Calculated properties

Task: estimate the DFT-PBE result for the (0001) face of Sc1 Zn3 in P63/mmc (8.6 Å thick film).
Answer: workfunction 3.91 eV

Experimentally, CuInSe2 (I-42d) has an ionisation energy of 5.65 eV (single crystal, (011) face, photoelectron spectroscopy).
Q: What does DFT-PBEsol give for the (110) face of chalcopyrite copper indium diselenide (6.1 Å thick film)?
A: The VBM depth below vacuum is 5.16 eV.